First-principles data

Task: estimate the PBE+D3(BJ)-ATM result for ordered WSe₀.₅Te₁.₅ in P3m1 (at a pressure of 6 GPa).
Answer: mean atomic volume 21 Å^3/atom

Q: What does DFT-PBE give for NaBaNbBiO6 in F-43m (at 8 GPa)?
A: The mean atomic volume is 14 Å^3/atom.

Q: What does DFT (LDA) give for TiSiO₄ in P321?
A: The mean atomic volume is 17 Å^3/atom.

Task: estimate the PBE+D3(BJ) result for NiPS₃ in C2/m (ε_biax = +1% in the (001) plane).
Answer: mean atomic volume 18 Å^3/atom

Q: What does PET-OMAD-S (machine-learned potential) give for BaCu₂SnSe₄ in Ama2 (ε_biax = -1.6% in the (100) plane)?
A: The mean atomic volume is 25 Å^3/atom.
Measurements on unstrained BaCu2SnSe4 (Ama2) find a volume of 26.37 Å³/atom (298 K, diffraction).

Q: What does DFT-PBE give for rock-salt LaSe in Fm3̄m?
A: The mean atomic volume is 28 Å^3/atom.
In the lab, it shows a volume of 27.65 Å³/atom (diffraction).

Q: What does optB88-vdW give for CrPS₄ in C2/m?
A: The mean atomic volume is 21 Å^3/atom.
Experiment gives CrPS4 (C2) a volume of 20.16 Å³/atom (diffraction).

Task: estimate the DFT-PBEsol result for ScGaO3 in R-3.
Answer: mean atomic volume 11 Å^3/atom

Task: estimate the DFT (r2SCAN) result for Sn₂C₃Si₃ in Cm (+2.25% uniaxial deformation along [001]).
Answer: mean atomic volume 16 Å^3/atom

Task: estimate the DFT (LDA) result for Cu₂NiSn in Cmcm (ε_biax = -1% in the (001) plane).
Answer: mean atomic volume 13 Å^3/atom
When unstrained Cu2NiSn (Fm-3m) is measured, the volume is 13.26 Å³/atom (diffraction).

Q: What does PET-OMAD-S (machine-learned potential) give for B1 CaS (+2% uniaxial deformation along [001])?
A: The mean atomic volume is 23 Å^3/atom.
In the lab, unstrained CaS (Fm-3m) shows a volume of 23.03 Å³/atom (diffraction).

Task: estimate the DFT-PBE result for LaY₃Al₈ in P4̄m2.
Answer: mean atomic volume 21 Å^3/atom

Task: estimate the DFT (r2SCAN) result for ordered Nb₀.₅Ta₀.₅P in P6̄m2 (-3% uniaxial deformation along [11̄00]).
Answer: mean atomic volume 16 Å^3/atom

Q: What does PW91 give for Hg2AsCl in R3m?
A: The mean atomic volume is 29 Å^3/atom.

Q: What does DFT-PBEsol give for CdZnSSe in P3m1 (ε_biax = -1.5% in the (0001) plane)?
A: The mean atomic volume is 23 Å^3/atom.

Task: estimate the PET-OMAD-S (machine-learned potential) result for NbWMo₂ in Pm.
Answer: mean atomic volume 16 Å^3/atom